Calculated properties

At the PBE level, Li2ClF (P4/mmm) (-1.5% strain applied along the [100] axis) shows a volume per atom of 13.1 Å³ per atom. At the PBE level, a sheet of SnSb2S2Te2 (+2% biaxial strain in its plane) shows an electron band mass of 0.28 m_0. At the PBE level, InBiS2 (P-6m2) (under 3 GPa) shows a volume per atom of 27.8 Å³ per atom. At the PBE level, CeCo2GeSi (I4mm) shows a volume per atom of 15.9 Å³ per atom. At the revPBE level, Cs3KAg2Sb2 (Pm) (under biaxial strain of -3% in the (001) plane) shows a computed lowest direct band-gap energy E_dir of 1.165 eV. According to HSE06@PBE, LiSbO2 (P4mm) (remark: doubtful: the step to a band edge, which was taken from another method's bands, may not hold here) has a computed E_gap of 1.67 eV. According to PBE, In5P3As2 (I-4m2) has a bulk modulus B of 53 GPa. Measurements on MgSiO3 (enstatite, Pbca) find a band gap of 8.8 eV (300 K, normal-incidence specular reflectance). According to SCAN, LiNbO3-type MgSiO3 has a computed E_gap of 5.82 eV. At the CHGNet 0.3.0 (machine-learned potential) level, WMoSi4 (Cmme) (under biaxial strain of +2% in the (010) plane) shows a strain energy per atom of 6.260 meV/atom and an average in-plane normal stress (+ tensile, − compressive) of 3.715 GPa. At the PBEsol level, Ga3PAs2 (Imm2) shows a reciprocal of the direction-averaged inverse hole effective mass of 0.131 m_0. At the HSE06@PBE level, YGaAlN3 (Cm) (-0.75% strain applied along the [001] axis) shows a computed lowest direct band-gap energy E_dir of 3.745 eV. At the PBE0@PBE level, a sheet of Sb4SeTe5 (+2% biaxial strain in its plane) shows a computed lowest direct band-gap energy E_dir of 1.775 eV. According to Stillinger-Weber (force field), Hg2SeTe (P3m1) has a volume per atom of 30.8 Å³ per atom. At the PBE level, CdCrSe2 (R3m) shows a DOS near EF (about ±0.2 eV) of 0.511 states/eV per atom, a mean Fermi speed of 3.059 10⁵ m/s, a spin polarisation of the electronic states near the Fermi level of 100 % and a largest atomic spin magnetic moment of 3.966 μB. According to SevenNet-l3i5 (machine-learned potential), L12 Pd3Fe (Pm-3m) has a minimum optical phonon frequency ω_min at the Γ point (imaginary modes negative) of 116.8 cm⁻¹. According to PBEsol, LaNbO4 (P2/c) (on the lattice of YNbO4) has a ΘD (elastic) of 471.8 K. At the vdW-DF2 level, LiMg5O3F5 (R3m) shows a computed E_gap of 3.64 eV. In experiments on Te (hexagonal A8, P3121) at ambient pressure, a = 4.456, c = 5.927 Å (293 K). In experiments on Te (trigonal, P3121) at ambient pressure, the density is 6.2 g/cm³ (298 K). According to PBE+D3(BJ), trigonal Te (P3121) (at 1.5 GPa) has a lattice parameter a of 4.235 angstrom, a c lattice constant of 5.965 angstrom, a density of 6.860 g/cc, a nearest-neighbor distance averaged over all atoms of 2.918 angstrom, a shortest Te–neighbor distance in the first coordination shell of 2.918 angstrom and a longest Te bond length in the first coordination shell of 2.918 angstrom. Measurements on Sn3N4 (γ, spinel, Fd-3m) at ambient pressure find a density of 7.42 g/cm³. According to PBEsol, Sn3N4 (Fd-3m) (under 20 GPa) has a density of 8.149 g/cc, a nearest-neighbor distance averaged over all atoms of 2.049 angstrom and a minimum pair distance r_min around Sn sites of 2.021 angstrom. According to PBE, B2CO (P3m1) (remark: doubtful: it includes the strain energy of another functional's geometry) has an E_f of -0.74 eV per atom. At the PBEsol level, Ag2ClI (R-3m) (remark: doubtful: the gap is so narrow that the bands may be inverted) shows an electron band mass of 0.18 m_0. At the PBE level, MgReSbBi (I4/mmm) (remark: doubtful) shows a DOS near EF (about ±0.2 eV) of 0.773 states/eV per atom. According to MACE-MPA-0 (machine-learned potential), Zr2GeSiO8 (C2) has an E_f of -2.79 eV per atom. According to LAK, Ga4TeSeS2 (Fmm2) has a computed E_gap of 0.42 eV. According to PET-OMat-S (machine-learned potential), In4Ga3P6As (Cm) has a minimum optical phonon frequency ω_min at the Γ point (imaginary modes negative) of 57.30 cm⁻¹. At the PET-OMat-S (machine-learned potential) level, FePt2Ni (P3m1) shows a Hill-averaged shear modulus GH of 68.36 GPa, a VRH-averaged elastic modulus E of 184.8 GPa, an elastic modulus C11 of 345.2 GPa, an elastic modulus C12 of 158.2 GPa, an elastic modulus C13 of 138.2 GPa and an elastic modulus C33 of 311.1 GPa. At the PET-MAD-S 1.6 (machine-learned potential) level, Hf2CN (R-3m) shows an E_f of -1.60 eV per atom. According to r2SCAN, Hf4PtMg (C2/m) has a volume per atom of 20.2 Å³ per atom. As measured, ScCu (Pm-3m) has a volume of 17.26 Å³/atom (diffraction). According to PBEsol, B2 ScCu (Pm-3m) has a volume per atom of 16.4 Å³ per atom. In experiments on Sb2SeTe2 (R-3m), the volume is 30.32 Å³/atom (302 K, diffraction). At the PBE+D3(BJ) level, tetradymite-type Sb2SeTe2 shows a volume per atom of 29.7 Å³ per atom. According to LAK, Sc2In2AlN5 (R3m) (remark: doubtful: it includes the strain energy of another functional's geometry) has an E_f of -1.00 eV per atom. According to PET-MAD-S 1.6 (machine-learned potential), W3MoO12 (Amm2) has a volume per atom of 14.0 Å³ per atom.